DFT results

According to MACE-MPA-0 (machine-learned potential), cubic Mg2Sn (at 1 GPa) has a volume of 25.4 Å³/atom. As measured, Mg2Sn (Fm-3m) at ambient pressure has a volume of 25.80 Å³/atom (diffraction).
According to PBE, scandium nitride (ScN) (P63/mmc, #194) (initialized in the P63/mmc phase) has a volume of 11.6 Å³/atom. When ScN (Fm-3m) is measured, the volume is 10.94 Å³/atom (diffraction).